Simulation summary

Task: estimate the SevenNet-0 (machine-learned potential) result for NaSc2AgO4 (space group C2/m).
Answer: K$_{0}$ 99 GPa

Task: estimate the PBEsol result for TaMoCo2 (space group Cmmm).
Answer: lowest q = 0 optical phonon frequency ν$_{opt}$ (minus sign if imaginary) 65.09 cm^-1

Task: estimate the HSE06 result for ZrGeO$_{4}$ (space group I4$_{1}$/a).
Answer: calculated minimum direct band gap 5.922 eV

Q: What does LDA give for Ni$_{3}$IrGeSi$_{3}$ (space group Pm)?
A: The average volume per atom is 12.6 Å3/atom.

Q: What does PBE+U give for AlFeLa$_{2}$O$_{6}$ (space group Fm-3m)?
A: The average volume per atom is 11.6 Å3/atom.

Q: What does SevenNet-l3i5+D3(BJ) (machine-learned potential) give for wurtzite InN (space group P6$_{3}$mc) (+1% biaxial strain parallel to (11-20), zero out-of-plane strain) (remark: without LO-TO splitting)?
A: The highest-frequency Γ mode without LO–TO splitting is 553 cm^-1.
In experiments on InN (F-43m), the highest zone-centre phonon is 457 cm⁻¹ (film, Raman scattering).

Q: What does LDA give for Bi1 Ge1 Sb1 Te4 (space group I-4m2)?
A: The ΔH$_{f}$ is -0.01 eV/atom.

Task: estimate the HSEsol result for cubic BiRb$_{3}$ (uniaxial [111] strain of -0.75%).
Answer: calculated bandgap 0.49 eV

Task: estimate the WC result for ZrHfCr$_{2}$N$_{4}$ (space group P2/m) (same cell size and shape as Cr$_{2}$HfTiN$_{4}$).
Answer: density of electronic states g(E) within roughly 0.2 eV on either side of the Fermi level 0.215 states/eV per atom, spin polarization near E$_{F}$ -83.05 % and maximum atom-resolved spin moment 2.010 Bohr magnetons

Task: estimate the PBE result for YGe$_{2}$TaO$_{6}$ (space group P4/mmm) (at 12 gigapascals).
Answer: calculated minimum direct band gap 0.737 eV

Task: estimate the PBE result for SnGe$_{2}$SiO$_{8}$ (space group C2).
Answer: CBM effective mass 0.55 m_0

Task: estimate the SevenNet-0 (machine-learned potential) result for TiSe (space group Pnma).
Answer: average volume per atom 17.6 Å3/atom
Experiment gives it a volume of 17.56 Å³/atom (diffraction).

Q: What does PET-OMAD-S (machine-learned potential) give for body-centered tetragonal ZnO?
A: The average volume per atom is 12.3 Å3/atom.
Experimentally, ZnO (P63mc) has a volume of 11.90 Å³/atom (298 K, diffraction).

Q: What does SevenNet-0 (machine-learned potential) give for Cd$_{7}$HgS$_{6}$Te$_{2}$ (space group P3m1)?
A: The modulus of rigidity (Hill average) is 12.48 GPa, the E$_{VRH}$ is 34.23 GPa, the elastic stiffness coefficient c$_{11}$ is 60.85 GPa, the elastic stiffness coefficient c$_{12}$ is 37.17 GPa, the elastic stiffness coefficient c$_{13}$ is 32.61 GPa and the elastic stiffness coefficient c$_{33}$ is 72.38 GPa.

Q: What does PBEsol0 give for antifluorite K$_{2}$Se?
A: The calculated bandgap is 3.58 eV.

Task: estimate the PET-OMat-S (machine-learned potential) result for InMo$_{3}$Te$_{3}$ (space group P6$_{3}$/m) ((11-20) in-plane biaxial strain of -0.5%).
Answer: average volume per atom 26.4 Å3/atom